DFT results

With PBEsol, we obtain for Cs3Cu8Se6 (C2/m, No. 12) (ε_biax = +1% in the (001) plane) a d_max from Cu to its first coordination shell of 3.021 Å and an εzz (z normal to the (001) plane) of -0.547 %. With PBE, we obtain for InAl2GaO6 (R3) a lowest optical phonon frequency at Γ (imaginary shown as negative) of 154.5 cm⁻¹, an average ε∞ of 4.021, a long-wavelength index of refraction (isotropic average) of 2.005 and a Δn (ne − no) of -0.047. Calculations on cubic rubidium zinc fluoride (ε_biax = +0.5% in the (111) plane) with SevenNet-l3i5 (machine-learned potential) yield an E_strain of 0.289 meV/atom and an average in-plane stress (σxx + σyy)/2 (tensile > 0) of 0.627 GPa. Calculations on indium monotelluride (InTe) (P-6m2, No. 187) (ε_biax = -0.75% in the (0001) plane) with r²SCAN yield a mh* (harmonic average over directions) of 0.178 m_0. Experiment gives unstrained InTe (tetragonal, I4/mcm) a hole mass of 0.26 m_e. With PBE, we obtain for GeSiC2 (P63mc) (on the lattice of SnSiC2) an average nearest-neighbor distance of 2.017 Å and a ⟨dNN⟩ (Ge site, 4-fold coordination) of 2.089 Å. Calculations on CaLaTa2O6 (Fm-3m, No. 225) with BLYP yield a density of electronic states g(E) within roughly 0.2 eV on either side of the Fermi level of 0.300 states/eV per atom. With Tersoff (force field), we obtain for silica (SiO2) (P6322, No. 182) (ε_biax = -1.2% in the (0001) plane) (remark: without LO-TO splitting) a maximum zone-center phonon frequency (no LO-TO splitting) of 1246 cm⁻¹. Experiment gives unstrained SiO2 (rutile (stishovite), P42/mnm) a highest zone-centre phonon of 967 cm⁻¹ (Raman scattering). Calculations on WMoCo3Ru3 (P-6m2, No. 187) (at p = 10 GPa) with PBE yield an a of 5.286 Å, a c lattice constant of 4.174 Å, a crystallographic density Dx of 12.49 g/cm³, an average nearest-neighbor distance of 2.572 Å, a min. Mo–1NN distance of 2.575 Å and a d_max from Mo to its first coordination shell of 2.644 Å. Calculations on HfSTe (R3m, No. 160) with SCAN yield a calculated minimum direct band gap of 1.008 eV. With PBE+D3(BJ), we obtain for α-bismuth selenide a crystallographic density Dx of 7.705 g/cm³, an average nearest-neighbor distance of 2.904 Å, an a of 4.144 Å, a c lattice constant of 28.47 Å and a ⟨dNN⟩ (Bi site, 6-fold coordination) of 2.966 Å. When it is measured, the density is 7.51 g/cm³ (298 K) and a = 4.139, c = 28.634 Å (tetradymite, single crystal, hexagonal setting, single-crystal XRD). Calculations on an ultrathin sheet of tin monoxide (SnO) with PBEsol yield an E_vac − E_VBM of 5.14 eV. With r²SCAN, we obtain for Ni3Pb2S2 (R-3m) a volume of 17.8 Å³/atom. In experiments on it, the volume is 17.51 Å³/atom (diffraction). Calculations on TiVO4 (P-421m, No. 113) (ε_biax = +1.5% in the (001) plane) with PBEsol yield a magnetization M of 0.17 μ_B/atom. Calculations on Ta4WTiC6 (C2/m, No. 12) (ε_biax = +2.4% in the (100) plane, all other strains zero) with PBE yield a density of electronic states g(E) within roughly 0.4 eV on either side of the Fermi level of 0.356 states/eV per atom, an E_strain of 27.74 meV/atom and an average in-plane stress (σxx + σyy)/2 (tensile > 0) of 16.21 GPa. Calculations on Mo4Cr4CN7 (P3m1, No. 156) (ε_biax = +2.4% in the (0001) plane) with r²SCAN (remark: doubtful) yield a density of electronic states g(E) within roughly 0.4 eV on either side of the Fermi level of 0.617 states/eV per atom. With HSE06, we obtain for FeAlNP (P3m1) (on the lattice of FeAlNAs) a calculated energy gap of 0.00 eV.